First-principles data

Compound	Space group	Functional	Mean atomic volume [Å3/atom]	experimental value
CsKSr₂Cl₆	Pmc2₁, #26	r²SCAN+rVV10	33	-
Tl₂HgSnTe₄	I4̄2m, #121	DFT (r2SCAN)	34	volume 31.54 Å³/atom (175 K, diffraction)
MgMoO₃(SeO₃)	P2₁3, #198	hybrid DFT (HSE06)	16	-
ZrTaNbTe₆	P312, #149	r²SCAN+D4	29	-
lithium aluminum diselenide (LiAlSe₂)	Pna2₁, #33	r²SCANh	23	-
K₂Ni₂Sn(CN)₄	Fmm2, #42	DFT (r2SCAN)	17	-
platinous iodide (PtI₂)	R3̄, #148	r²SCAN+rVV10	33	-
RbH2SI	Pmma	rev-vdW-DF2	32	-
Ta₃WC₂	P3m1, #156	DFT (r2SCAN)	13	-
BaIr	Pm3̄m, #221	DFT-PBE	27	-
LiBiFe₂O₆	Fdd2, #43	r²SCAN+U	12	-
PbSc₂O₄	Cmcm, #63	DFT-PBEsol	13	-
BiV₂O₆	C2/m, #12	DFT (r2SCAN)	12	-
K₂InBi	C2/c, #15	DFT (r2SCAN)	40	-
CsPt₄Sb₂	Cmmm, #65	r²SCAN+rVV10	24	-
LiCo₃N	Pm3̄m, #221	DFT (r2SCAN)	11	-
Er₂Mg₃Sb₄	P3̄m1, #164	DFT (r2SCAN)	29	-
triclinic dimagnesium diborate	-	DFT-PBEsol	10	volume 9.57 Å³/atom (diffraction)
NaCuMnSe₂	P2₁/m, #11	DFT (r2SCAN)	21	-
copper monobromide-IV	-	rev-vdW-DF2	22	CuBr (F-43m): volume 23.03 Å³/atom (diffraction)
GdAlWO₆	Pna2₁, #33	r²SCAN+U	11	-
RbEuF₃	Pnma, #62	DFT-PBE	21	-
thenardite-type silver(I) sulfate	-	r²SCAN+D4	13	volume 13.40 Å³/atom (diffraction)
RbLuO₂	P6₃/mmc, #194	r²SCANh	16	RbLuO2 (R-3m): volume 15.98 Å³/atom (diffraction)